First-principles data

(110)-oriented ordered MgS₀.₅Se₀.₅ surface (P4/mmm), thickness t = 5.3 Å by r2SCAN → surface energy 0.37 J/m²
GeSi3O8 (P2/m), neutral Si vacancy (site 2 of 2), 48-atom cell, from the pure elements by PBEsol → formation energy 14.33 eV
PtGe2 (Pnnm) by LAK → density of states within about 0.4 eV of the Fermi level 0.362 states/eV per atom
Cu₅MgS₆ (Cm) by PBE → density of states within about 0.4 eV of the Fermi level 0.756 states/eV per atom
Si₂GeO₆ (C2), neutral H interstitial defect (Hᵢ), simulation box of 36 atoms by PBE0@PBE → calculated widest gap near the Fermi level 3.338 eV, calculated gap between filled and empty levels 2.616 eV, net spin moment of the cell 1 μB, largest spin moment on one atom 0.239 μB
SnHf₂S₆ (C2/m), two-dimensional crystal, 1L by rSCAN → ionization energy 6.96 eV
ordered CsCl₀.₅Br₀.₅ (P4/mmm), +1.2% biaxial strain in the (001) plane by HSE06@PBE → calculated widest gap near the Fermi level 5.947 eV, calculated gap between filled and empty levels 5.947 eV
Ti₂PbBaO₆ (P4/mmm) by PBEsol → lattice constant a 3.955 Å, lattice constant c 7.896 Å, density 7.208 g/cm³, mean distance to the nearest neighbour 2.132 Å, mean distance from Pb to its 12 nearest neighbours 2.781 Å
(001)-oriented MnMgGe surface (P4/nmm), thickness t = 6.4 Å by PBEsol → work function 3.56 eV
(100)-oriented NbTiSi₂ surface (Immm), thickness t = 5.4 Å by PBE → density of states within about 0.2 eV of the Fermi level 0.894 states/eV per atom
MnIrB4 (Pmm2) by PBE → density of states within about 0.2 eV of the Fermi level 0.313 states/eV per atom, shear modulus (Hill average) 151.0 GPa, Young's modulus (Hill average) 385.3 GPa, Poisson's ratio (Hill average) 0.275, longitudinal speed of sound in a polycrystal 7.234 km/s, transverse speed of sound in a polycrystal 4.028 km/s
SnGe3 (R3m), (11-20) surface, 6.3 Å film, hydrogen-capped by PBEsol → electron affinity 3.61 eV
(001)-oriented Al₂Cu₂Pt surface (C2/m), thickness t = 13.4 Å by PBEsol → work function 3.86 eV
WSSe (R3m), two-dimensional crystal, 1L by r2SCAN (remark: doubtful) → electron affinity 4.04 eV
MgP₂SnS₆, Hg dopant on a P site (Hg_P) in a sheet, sublattice concentration 1/6 by rSCAN → work function 5.59 eV
Li₄RbCsI₆ (C2/m) by HSE06@PBE → calculated band gap 4.46 eV
H2NiO2 (P-3m1) by rev-vdW-DF2 → calculated band gap 0.92 eV; vs measured: band gap = 3.5 eV (powder, UV-Vis diffuse reflectance edge)
zinc-blende gallium(III) phosphide, In dopant on a Ga site (In_Ga), sublattice concentration 1/16 by PBE → lattice constant a 5.533 Å, mean distance from the doped site to its 4 nearest neighbours 2.531 Å, change in volume per atom 1.571 %
(001)-oriented C49-titanium disilicide surface, thickness t = 3.6 Å by MACE-MPA-0 (machine-learned potential) → surface energy 1.68 J/m²
NbWS4 (Pmma), sheet, 1 layer by LDA → density of states within about 0.2 eV of the Fermi level 0.463 states/eV per atom
MgO (magnesia) (Fm3̄m) by PBEsol → longitudinal speed of sound in a polycrystal 9.612 km/s, transverse speed of sound in a polycrystal 5.964 km/s, elastic Debye temperature 930.0 K; vs measured: longitudinal speed of sound = 9.7 km/s (periclase, 298 K, VRH aggregate from single-crystal moduli), transverse speed of sound = 6.04 km/s (rock salt, 293 K, Hill average of single-crystal constants, resonance), Debye temperature = 940 K (from elastic constants, low-temperature limit)
GeBiSbTe₄ (Pm) by RPBE (remark: doubtful: it includes the strain energy of another functional's geometry) → formation energy -0.12 eV per atom
NiPtGe (Pmmn) by PET-OMat-S (machine-learned potential) → formation energy -0.27 eV per atom
ZrSi3O8 (Fmm2) by PBE → lattice constant a 5.487 Å, lattice constant b 13.02 Å, lattice constant c 14.03 Å, density 2.010 g/cm³, mean distance to the nearest neighbour 1.651 Å, mean distance from Si to its 4 nearest neighbours 1.627 Å
BeO (P42/mnm), (110) surface, 8.2 Å film by WC (remark: doubtful: it includes the strain energy of another functional's geometry) → surface energy 3.96 J/m²
AgLiBaGeSe₄ (I4̄) by r2SCAN → lattice constant a 7.069 Å, lattice constant c 8.434 Å
ZnSiN₂ (zinc silicon nitride) (R3m) by PBEsol → hole mass (harmonic mean over directions) 0.561 m_e, shear modulus (Hill average) 93.26 GPa, Young's modulus (Hill average) 239.6 GPa, elastic constant C11 336.3 GPa, elastic constant C12 121.8 GPa
ordered Ge₀.₅Si₀.₅CrTe₃ (R3), two-dimensional crystal, 4 layers thick by PBE+D3(BJ) → largest spin moment on one atom 2.974 μB
α-sodium metaaluminate, Pb dopant on an Al site (Pb_Al), (0001) biaxial strain ε∥ = +1.2% (ordered-cell indexing), 1 of 7 sublattice sites by PBE+D3(BJ) → net spin moment of the cell 0.926 μB, largest spin moment on one atom 0.241 μB
Pb₃SnS₄ (Pm3̄m) by SevenNet-l3i5 (machine-learned potential) → volume 26.6 Å³ per atom
ordered Sn₀.₅Ge₀.₅Se (Pmc2₁), two-dimensional crystal, 2 layers thick by HSE06@PBE (remark: doubtful) → electron affinity 3.09 eV
(001)-oriented Al₄CoLa surface (Pmma), thickness t = 6.9 Å by LDA → density of states within about 0.2 eV of the Fermi level 0.889 states/eV per atom